Simulation summary

compound  space group  system  method  result  experimental value
ordered Hg<sub>0.5</sub>Zn<sub>0.5</sub>Te  #160  -  GGA-PBEsol  cell length a 4.448 angstrom; c 21.85 angstrom; D<sub>calc</sub> 6.937 g/cm^3; average nearest-neighbor distance 2.681 angstrom  -
thallium bismuth sulfide  #166  external pressure of 2 GPa  r²SCAN  cell length a 4.073 angstrom; c 21.91 angstrom; D<sub>calc</sub> 7.557 g/cm^3; average nearest-neighbor distance 2.905 angstrom; min. S–1NN distance 2.826 angstrom; maximum first-shell S–neighbour separation r<sub>max</sub> 3.143 angstrom  TlBiS2 (R-3m) at ambient pressure: a = 4.104, c = 21.872 Å (295 K, diffraction)
PtRe₂RuSi₂  Pmn2₁  -  GGA-PBEsol  cell length a 3.943 angstrom; length of lattice vector b 5.850 angstrom; c 7.092 angstrom; D<sub>calc</sub> 14.71 g/cm^3; average nearest-neighbor distance 2.356 angstrom; min. Re–1NN distance 2.414 angstrom  -
Nb4CN3  P3m1  -2.25% biaxial strain in the (0001) plane  GGA-PBE  cell length a 3.146 angstrom; c 12.17 angstrom; D<sub>calc</sub> 6.778 g/cm^3; average nearest-neighbor distance 2.004 angstrom; min. Nb–1NN distance 1.975 angstrom; maximum first-shell Nb–neighbour separation r<sub>max</sub> 2.113 angstrom  -
LuScTa<sub>2</sub>O<sub>8</sub>  #8  under uniaxial strain of -3% in the [100] direction  r²SCAN  cell length a 12.75 angstrom; length of lattice vector b 3.968 angstrom; c 6.985 angstrom; D<sub>calc</sub> 6.950 g/cm^3; average nearest-neighbor distance 1.947 angstrom; min. Lu–1NN distance 2.093 angstrom  -
orthorhombic magnesium silicon nitride  #33  under uniaxial strain of -1% in the [100] direction  GGA-PBE  cell length a 5.256 angstrom; length of lattice vector b 6.524 angstrom; c 5.030 angstrom; D<sub>calc</sub> 3.096 g/cm^3; average nearest-neighbor distance 1.833 angstrom; min. Mg–1NN distance 2.078 angstrom  MgSiN2 (Pna21): a = 5.282, b = 6.459, c = 4.986 Å (293 K, powder XRD, on the paper's own axes); unstrained MgSiN2 (Pna21): density 3.12 g/cm³ (X-ray density, X-ray powder diffraction)
KCaWNbO₆  F4̄3m, #216  pressurized to 2.5 GPa  r²SCAN  cell length a 7.905 angstrom; D<sub>calc</sub> 6.076 g/cm^3; average nearest-neighbor distance 2.127 angstrom; min. W–1NN distance 1.954 angstrom; maximum first-shell W–neighbour separation r<sub>max</sub> 1.954 angstrom; change in cell volume -1.180 %  -
KLaZrNbO<sub>6</sub>  #216  external pressure of 2.5 GPa  GGA-PBEsol  cell length a 8.089 angstrom; D<sub>calc</sub> 5.750 g/cm^3; average nearest-neighbor distance 2.166 angstrom; min. La–1NN distance 2.860 angstrom; maximum first-shell La–neighbour separation r<sub>max</sub> 2.860 angstrom; change in cell volume -1.316 %  -
copper gallium diselenide  #31  -  DFT-LDA  cell length a 3.941 angstrom; length of lattice vector b 7.796 angstrom; c 5.510 angstrom; D<sub>calc</sub> 5.713 g/cm^3; average nearest-neighbor distance 2.350 angstrom; min. Ga–1NN distance 2.338 angstrom  CuGaSe2 (chalcopyrite, I-42d): density 5.56 g/cm³
GaAlNAs  P3m1  -1.5% uniaxial strain along [0001]  GGA-PBE  cell length a 3.571 angstrom; c 5.958 angstrom; D<sub>calc</sub> 4.684 g/cm^3; average nearest-neighbor distance 2.100 angstrom; min. As–1NN distance 2.340 angstrom; maximum first-shell As–neighbour separation r<sub>max</sub> 2.476 angstrom  -
Sn6SiO8  P63mc  -  GGA-PBE  cell length a 7.412 angstrom; c 12.05 angstrom; D<sub>calc</sub> 5.029 g/cm^3; average nearest-neighbor distance 1.957 angstrom  a = 7.374, c = 11.96 Å (diffraction)
InGa<sub>2</sub>P<sub>3</sub>  #156  external pressure of 1.5 GPa  GGA-PBEsol  cell length a 3.919 angstrom; c 9.653 angstrom; D<sub>calc</sub> 4.489 g/cm^3; average nearest-neighbor distance 2.366 angstrom; mean P-site bond distance (CN = 4) 2.406 angstrom  -
ZrSn<sub>3</sub>S<sub>8</sub>  #166  -  GGA-PBEsol  cell length a 7.327 angstrom; c 17.90 angstrom; D<sub>calc</sub> 4.213 g/cm^3; average nearest-neighbor distance 2.571 angstrom  -
LaBa<sub>2</sub>NbO<sub>6</sub>  #123  -  GGA-PBE  cell length a 4.392 angstrom; c 8.794 angstrom; D<sub>calc</sub> 5.896 g/cm^3; average nearest-neighbor distance 2.288 angstrom  -
Sc<sub>4</sub>Fe<sub>2</sub>InAl  #47  -  GGA-PBE  cell length a 3.217 angstrom; length of lattice vector b 6.434 angstrom; c 7.002 angstrom; D<sub>calc</sub> 4.965 g/cm^3; average nearest-neighbor distance 2.787 angstrom; min. Fe–1NN distance 2.696 angstrom  -
LaPt5  P6/mmm  -0.8% uniaxial strain along [1-100]  r²SCAN  cell length a 5.394 angstrom; c 4.414 angstrom; D<sub>calc</sub> 16.54 g/cm^3; average nearest-neighbor distance 2.765 angstrom; min. Pt–1NN distance 2.697 angstrom; maximum first-shell Pt–neighbour separation r<sub>max</sub> 2.721 angstrom  unstrained LaPt5 (P6/mmm): a = 5.393, c = 4.381 Å (polycrystal, X-ray diffraction)
WC-type molybdenum phosphide  -  external pressure of 2.5 GPa  GGA-PBEsol  cell length a 3.196 angstrom; c 3.168 angstrom; D<sub>calc</sub> 7.520 g/cm^3; average nearest-neighbor distance 2.432 angstrom  MoP (P-6m2) at ambient pressure: density 7.34 g/cm³; MoP (WC-type hexagonal, P-6m2) at ambient pressure: a = 3.226 Å (single crystal, 300 K, single-crystal X-ray diffraction)
Mn<sub>2</sub>GaAlSn<sub>2</sub>  #99  FM  GGA-PBE  cell length a 4.129 angstrom; c 6.234 angstrom; D<sub>calc</sub> 6.935 g/cm^3; average nearest-neighbor distance 2.654 angstrom  -
BaSrHf₂O₆  P4/mmm, #123  +1.5% isotropic strain within the (110) plane  GGA-PBEsol  cell length a 4.136 angstrom; c 8.373 angstrom; D<sub>calc</sub> 7.863 g/cm^3; average nearest-neighbor distance 2.236 angstrom; min. Hf–1NN distance 2.063 angstrom; maximum first-shell Hf–neighbour separation r<sub>max</sub> 2.123 angstrom  -
Ba<sub>2</sub>TiNbO<sub>6</sub>  #123  -1% (001) biaxial strain  GGA-PBE  cell length a 4.035 angstrom; c 8.200 angstrom; D<sub>calc</sub> 6.360 g/cm^3; average nearest-neighbor distance 2.183 angstrom; strain component in the direction normal to (001) 0.679 %  -
GeSb2Te4  R3m  -  r2SCAN+rVV10  cell length a 4.247 angstrom; c 42.01 angstrom; D<sub>calc</sub> 6.273 g/cm^3; average nearest-neighbor distance 2.970 angstrom  GeSb2Te4 (stable, layered, R-3m): density 6.467 g/cm³ (calculated from lattice parameters)
ordered Hf<sub>0.25</sub>Ti<sub>0.75</sub>N  #65  -  GGA-PBEsol  cell length a 6.055 angstrom; length of lattice vector b 8.580 angstrom; c 3.040 angstrom; D<sub>calc</sub> 7.951 g/cm^3; average nearest-neighbor distance 2.128 angstrom; min. Hf–1NN distance 2.180 angstrom  -
A15 triniobium aluminide  #223  -  GGA-PBE  cell length a 5.193 angstrom; D<sub>calc</sub> 7.250 g/cm^3; average nearest-neighbor distance 2.673 angstrom; min. Nb–1NN distance 2.596 angstrom; maximum first-shell Nb–neighbour separation r<sub>max</sub> 3.180 angstrom  a = 5.187 Å (Cr3Si type), density 7.3 g/cm³ (A15)
Nb<sub>4</sub>AlC<sub>3</sub> MAX phase  -  external pressure of 8 GPa  GGA-PBEsol  cell length a 3.090 angstrom; c 23.81 angstrom; D<sub>calc</sub> 7.332 g/cm^3; average nearest-neighbor distance 2.245 angstrom; min. Al–1NN distance 2.825 angstrom; maximum first-shell Al–neighbour separation r<sub>max</sub> 3.090 angstrom  Nb4AlC3 (413 MAX phase, P63/mmc) at ambient pressure: a = 3.123, c = 24.109 Å; Nb4AlC3 (P63/mmc) at ambient pressure: density 6.98 g/cm³